DFT results

At the DFT (PBEsol) level, hexagonal AsBr2GeK (space group No. 187) (at 1.5 GPa) shows a density of states within about 0.2 eV of the Fermi level of 1.196 states/eV per atom.
According to DFT (PBE), MnB2 (space group P6/mmm) (remark: not the ground state) has a density of states within about 0.2 eV of the Fermi level of 0.316 states/eV per atom, a mean Fermi velocity of 4.815 10⁵ m/s, a spin polarisation near the Fermi level of 1.19 % and a largest spin moment on one atom of 1.721 μB. Measurements on it find an ordered moment of 2.6 μB (for Mn, 77 K).
At the DFT (PBEsol) level, Cs2AgBiF6 (space group Fm-3m) shows a mean electron mass of 0.70 electron masses.
At the MACE-MPA-0 (machine-learned potential) level, SnSiC2 (space group P3m1) (-2.25% biaxial strain in the (0001) plane, other dimensions held) shows an energy relative to the unstrained cell of 16.51 meV/atom and a mean in-plane stress, positive in tension of -8.922 GPa.
At the PET-OMAD-S (machine-learned potential) level, monoclinic Si<sub>5</sub>C<sub>4</sub>Ge (space group Cm, #8) shows a shear modulus (Hill average) of 128.7 GPa and a Young's modulus (Hill average) of 309.5 GPa.
According to SevenNet-0 (machine-learned potential), tetragonal K<sub>2</sub>CaSiO<sub>4</sub> (space group I-42m, #121) has a lowest optical phonon at the zone centre (negative if imaginary) of -36.03 cm⁻¹.
At the CHGNet 0.3.0 (machine-learned potential) level, WSnO4 (space group Pnna) (-2.4% biaxial strain in the (010) plane) shows a volume of 13.9 Å³ per atom. Measurements on unstrained WSnO4 (Pnna) find a volume of 13.65 Å³/atom (diffraction).
According to revPBE+D3(BJ), monoclinic SiS<sub>2</sub> (space group P2<sub>1</sub>/c, #14) has a lowest optical phonon at the zone centre (negative if imaginary) of 90.35 cm⁻¹.
According to MACE-MPA-0+D3(BJ) (machine-learned potential), trigonal In<sub>3</sub>GaSe<sub>4</sub> (space group P3m1, #156) has a bulk modulus of 31 GPa.
According to mBJ, trigonal Cd<sub>3</sub>SeTe<sub>2</sub> (space group P3m1, #156) has a calculated smallest direct gap of 1.550 eV.
At the vdW-DF-C09 level, hexagonal W<sub>2</sub>SSe<sub>3</sub> (space group P-6m2, #187) (ordered, space group P-6m2, 20% unlike pairs) shows a calculated band gap of 0.59 eV.
According to DFT (r2SCAN), tetragonal ZrCuSiAs (space group P4/nmm, #129) (+2% isotropic strain within the (001) plane) has a lattice constant a of 3.724 Å, a lattice constant c of 9.538 Å, a density of 6.473 g/cm³, a mean distance to the nearest neighbour of 2.612 Å, a shortest distance from Cu to its first shell of neighbours of 2.505 Å and a longest distance from Cu to its first shell of neighbours of 2.633 Å. Experimentally, unstrained ZrCuSiAs (P4/nmm) has a = 3.674, c = 9.571 Å.